Compound	Symmetry	Case	Method	Remark	Result	measured
MgZnAl4O8	Cm	+1.5% biaxial strain in the (001) plane, other dimensions held	SevenNet-l3i5 (machine-learned potential)	-	strain energy 5.599 meV per atom; average in-plane stress (tensile positive) 5.767 GPa	-
Pb2BiVO6	Amm2	-	WC	-	orientationally averaged effective hole mass (harmonic average) 0.819 m_e	-
CsAlH4	I-4m2	-	GGA-PBE	-	ρ_calc 2.210 g cm⁻³; average nearest-neighbour interatomic distance 1.883 Å; lattice constant a 7.275 Å; lattice parameter c 4.654 Å; average Cs-site bond length (8 nearest neighbors) 3.266 Å	-
fcc platinum	-	-	PET-OMat-S (machine-learned potential)	-	average volume per atom 16 Å³/atom	volume 15.09 Å³/atom (diffraction)
NiAs2	Pa-3	on the lattice of PtAs2	r²SCAN	without LO-TO splitting	highest phonon wavenumber at q = 0 (without LO–TO splitting) 230 1/cm	-
Ni3Ag2CuSn2	Pm	-	MACE-MPA-0 (machine-learned potential)	-	bulk elastic modulus 108 GPa	-
Pb3HgTaP4	P-43m	at 8 GPa	GGA-PBE	-	average volume per atom 26 Å³/atom	-
rock-salt SnSe	Fm-3m	-	GGA-PBE	doubtful: it includes the strain energy of another functional's geometry	ΔEf -0.4 eV/atom	SnSe (Pnma): formation enthalpy -0.466 eV/atom (298 K)
KLiTa2O6	Pmm2	-	LDA	-	electron effective mass 0.46 m_e	-
Ti2V2Si3Ge	Pmmm	-	GGA-PBEsol	-	theoretical energy band gap 0.0 eV	-
Pb2ZrSnO6	P4/mmm	on the lattice of Pb2TiSnO6	GGA-PBE	-	orientationally averaged effective hole mass (harmonic average) 0.476 m_e	-
WMoN2	P3m1	-	SevenNet-0 (machine-learned potential)	-	ΔEf -0.2 eV/atom	-